Calculated properties

crystal  space group  functional  remark  enthalpy of formation [eV per atom]  experiment
intermetallic TiTaMoRu  P4mm, tetragonal  SevenNet-l3i5 (machine-learned potential)  -  -0.46  -
Na5Li3S4 (sodium lithium sulfide)  Pm, monoclinic  LDA  doubtful: it includes the strain energy of another functional's geometry  -1.23  -
intermetallic W5Al  P4/mmm, tetragonal  PET-OMat-S (machine-learned potential)  -  0.07  -
HfRhP (hafnium rhodium phosphide)  F-43m, cubic  r²SCAN  -  -1.11  -
C2GeSi7  Imm2, orthorhombic  rev-vdW-DF2  -  0.30  -
K3Rh3Te5Se  Cm, monoclinic  r²SCAN  -  -0.75  -
InAl2P2N  I-4m2  r²SCAN  -  -0.59  -
MgZn2Hg3S5Se  Cm, monoclinic  PET-OMAD-S (machine-learned potential)  -  -0.58  -
SnCdTe2 (tin cadmium telluride)  P3m1, trigonal  LDA  -  -0.12  -
In2TeSe  P4mm, tetragonal  MACE-MPA-0 (machine-learned potential)  -  -0.36  -
Pb2SnCdSe4 (lead tin cadmium selenide)  Pm, monoclinic  rSCAN  doubtful: it includes the strain energy of another functional's geometry  -0.51  -
Ba3Zn2P4 (barium zinc phosphide)  C2/m, monoclinic  PBEsol+D3(BJ)  doubtful: it includes the strain energy of another functional's geometry  -0.87  -
Sb2AsP9  P1, triclinic  rVV10  -  0.10  -
K5AuBr4 (potassium gold bromide)  C2/m, monoclinic  LDA  doubtful: it includes the strain energy of another functional's geometry  -1.57  -
InPbO3 (indium lead oxide)  P-31m, trigonal  r²SCAN  -  -1.27  -
CdIn4As4S  R3m, rhombohedral  LDA  doubtful: it includes the strain energy of another functional's geometry  -0.27  -
SiSe2  I-42d, tetragonal  r²SCAN  -  -0.51  SiSe2 (Ibam): formation enthalpy -180 kJ/mol (298 K, thermochemical tables)
BaRhAl6  P4/mmm  PET-OMAD-S (machine-learned potential)  -  -0.37  -
intermetallic Rh2PdGa  I4/mmm, tetragonal  OFR2  doubtful: it includes the strain energy of another functional's geometry  -0.27  -
AgCd2GaSe4  I-42m  vdW-DF-cx  doubtful: it includes the strain energy of another functional's geometry  -0.46  -
TaW2MoSi8 (tantalum tungsten molybdenum silicide)  Pmmm, orthorhombic  GGA-PBEsol  -  -0.50  -
Sc4Bi2AsTe  Cmmm, orthorhombic  LDA  -  -1.11  -
Sr2CaSbCl3  P4/mmm  PBEsol+D3  -  -2.10  -
Hf2GeSb3  P-4m2, tetragonal  GGA-PBEsol  -  -0.51  -